Simulation summary

cubic ordered Mg0.5Cd0.5Al2O4 in F-43m, #216 by MACE-MPA-0 (machine-learned potential) => shear modulus (Hill average) 74.37 GPa, Young's modulus (Hill average) 195.4 GPa, elastic constant C11 228.7 GPa, elastic constant C12 148.4 GPa, elastic constant C44 112.2 GPa, Poisson's ratio (Hill average) 0.314
monoclinic ordered SnSe0.25S0.25Te0.5 in P2/m, #10, in the Pb4SeSTe2 lattice by MACE-MPA-0 (machine-learned potential) => shear modulus (Hill average) 19.02 GPa, Young's modulus (Hill average) 47.41 GPa, Poisson's ratio (Hill average) 0.246, longitudinal speed of sound in a polycrystal 3.220 km/s, transverse speed of sound in a polycrystal 1.868 km/s, elastic Debye temperature 194.3 K
GaP in P-6m2 by GFN1-xTB (tight binding) => shear modulus (Hill average) 20.74 GPa, Young's modulus (Hill average) 56.88 GPa, energy relative to the wurtzite structure 494.4 meV/atom, Poisson's ratio (Hill average) 0.371; vs experiment: GaP (F-43m): shear modulus 55.3 GPa (isotropic average of measured elastic constants), Young's modulus 142 GPa, Poisson's ratio 0.31 (single crystal)
β-H2CdO2 by rev-vdW-DF2 => shear modulus (Hill average) 23.98 GPa, Young's modulus (Hill average) 61.71 GPa, elastic constant C11 110.4 GPa, elastic constant C12 53.54 GPa, elastic constant C13 23.06 GPa
monoclinic FeCdSe2 in Cm, #8 by SevenNet-0 (machine-learned potential) (remark: doubtful) => shear modulus (Hill average) 8.38 GPa, Young's modulus (Hill average) 23.36 GPa, Poisson's ratio (Hill average) 0.394, longitudinal speed of sound in a polycrystal 3.038 km/s, transverse speed of sound in a polycrystal 1.272 km/s, elastic Debye temperature 144.3 K
cubic TlBr (thallium(I) bromide) in Fm-3m, #225, in the TlI lattice by PET-OMat-S (machine-learned potential) => shear modulus (Hill average) 4.11 GPa, Young's modulus (Hill average) 9.80 GPa, elastic constant C11 10.29 GPa, elastic constant C12 2.80 GPa, elastic constant C44 4.38 GPa, Poisson's ratio (Hill average) 0.192; vs experiment: unstrained TlBr (Pm-3m): shear modulus 8.9 GPa, Young's modulus 24 GPa, Poisson's ratio 0.33
cubic Mo3TaC4 in Pm-3m, #221 by SevenNet-0 (machine-learned potential) => shear modulus (Hill average) 50.10 GPa, Young's modulus (Hill average) 142.5 GPa, elastic constant C11 428.9 GPa, elastic constant C12 245.8 GPa, elastic constant C44 32.66 GPa, Poisson's ratio (Hill average) 0.423
tetragonal NbZrSrBaO6 in P4mm, #99 by SevenNet-0 (machine-learned potential) => shear modulus (Hill average) 71.34 GPa, Young's modulus (Hill average) 184.7 GPa, elastic constant C11 283.2 GPa, elastic constant C12 83.35 GPa, elastic constant C13 84.08 GPa, elastic constant C33 280.1 GPa
monoclinic ordered Sn0.5GeSi1.5N4 in Pm, #6 by PET-OMAD-S (machine-learned potential) => shear modulus (Hill average) 75.40 GPa, Young's modulus (Hill average) 194.0 GPa, Poisson's ratio (Hill average) 0.286, Vickers hardness (empirical estimate) 11.39 GPa, longitudinal speed of sound in a polycrystal 7.426 km/s, transverse speed of sound in a polycrystal 4.064 km/s
Nb2SeC in Imm2 by SevenNet-0 (machine-learned potential) (remark: doubtful: it relaxed to a cell whose proportions differ from the given one's by over 8%) => shear modulus (Hill average) 57.80 GPa, Young's modulus (Hill average) 155.9 GPa, Poisson's ratio (Hill average) 0.348, longitudinal speed of sound in a polycrystal 5.723 km/s, transverse speed of sound in a polycrystal 2.761 km/s, elastic Debye temperature 373.4 K
tetragonal MnAgSrAs2 in I-4m2, #119 by SevenNet-0 (machine-learned potential) => shear modulus (Hill average) 13.83 GPa, Young's modulus (Hill average) 38.30 GPa, elastic constant C11 85.89 GPa, elastic constant C12 40.63 GPa, elastic constant C13 45.30 GPa, elastic constant C33 67.77 GPa
trigonal SnMnNP in P3m1, #156 by MACE-MPA-0 (machine-learned potential) => shear modulus (Hill average) 17.70 GPa, Young's modulus (Hill average) 48.06 GPa, elastic constant C11 72.13 GPa, elastic constant C12 37.23 GPa, elastic constant C13 47.31 GPa, elastic constant C33 119.0 GPa
hexagonal-diamond germanium by r²SCAN => shear modulus (Hill average) 54.15 GPa, Young's modulus (Hill average) 130.4 GPa, elastic constant C11 153.3 GPa, elastic constant C12 39.58 GPa, elastic constant C13 24.95 GPa, elastic constant C33 174.4 GPa; vs experiment: Ge (Fd-3m): shear modulus 55 GPa (polycrystal, 298 K), Young's modulus 132 GPa
orthorhombic Ni4Co2FeMn in Pmm2, #25 by MEAM (force field) => shear modulus (Hill average) 78.35 GPa, Young's modulus (Hill average) 207.1 GPa
cubic PbSiO4 in F-43m, #216 by PBE => shear modulus (Hill average) 6.20 GPa, Young's modulus (Hill average) 18.14 GPa, elastic constant C11 88.12 GPa, elastic constant C12 79.65 GPa, elastic constant C44 8.00 GPa, Poisson's ratio (Hill average) 0.463
tetragonal LiInO in P4/mmm, #123 by MACE-MPA-0 (machine-learned potential) => shear modulus (Hill average) 31.23 GPa, Young's modulus (Hill average) 81.81 GPa, highest zone-centre vibration of the computed cell 362.2 cm⁻¹